crystal	space group	system	method	remark	result	expt.
Mo4S3Se4Te	Cm	-0.8% uniaxial strain along [010]	GFN1-xTB (tight binding)	-	hole effective mass (harmonic mean over directions) 3.260 m_e	-
ZrTaAlC	P-3m1, No. 164	-	PET-OMat-S (machine-learned potential)	-	isotropic shear modulus μ (Hill approximation) 97.09 GPa; VRH-averaged elastic modulus E 237.8 GPa; second-order elastic constant C11 264.7 GPa; second-order elastic constant C12 77.07 GPa; second-order elastic constant C13 86.97 GPa; second-order elastic constant C33 263.1 GPa	-
NaCuO2	Cmcm, No. 63	-	PBEsol	-	V/N 13.1 A^3/atom	NaCuO2 (C2/m): volume 11.45 Å³/atom (diffraction)
Hf2TiNb2N5	Immm	+2.25% biaxial strain in the (010) plane	PBE	-	V/N 11.3 A^3/atom	-
MnFe3Pd2Pt2	P4mm, No. 99	-1.2% [001] uniaxial strain	PBE	-	N(E) within ~0.2 eV of E_F 0.700 states/eV per atom; spin polarisation in the vicinity of the Fermi level -51.34 %; highest spin moment of any atom 3.705 μB; total energy per atom referenced to zero strain 1.080 meV per atom; longitudinal stress in uniaxial tension (+) or compression (−) -1.882 GPa	-
Zr2Ti3N5	C2/m	+1.2% uniaxial strain along [001]	PBE	-	V/N 10.8 A^3/atom	-
BiFeO3	R3m	-	PBEsol	-	total magnetic moment per atom 0.64 μB/atom	BiFeO3 (perovskite): saturation moment per atom 0.01 μB (in a saturating field, 5 K, weak ferromagnetism of canted antiferromagnet, epitaxial film, SQUID magnetometry)
hexagonal FeTe	-	-	LDA	-	total magnetic moment per atom 0.69 μB/atom	-
chalcopyrite CuAlSe2	-	-	PBE	without LO-TO splitting	top zone-centre optical mode 349 cm⁻¹	-
Ba2HfVS6	P-3m1	-	PBE	doubtful	N(E) within ~0.2 eV of E_F 0.403 states/eV per atom; spin polarisation in the vicinity of the Fermi level 64.88 %; highest spin moment of any atom 0.652 μB	-
β-MoGe2	I4/mmm, No. 139	-	PW91	-	N(E) within ~0.2 eV of E_F 0.256 states/eV per atom; average Fermi velocity 3.866 10⁵ m/s	-
BVCSn	R3m, No. 160	-	PBE+D3(BJ)	-	ΔE_f 0.24 eV atom⁻¹	-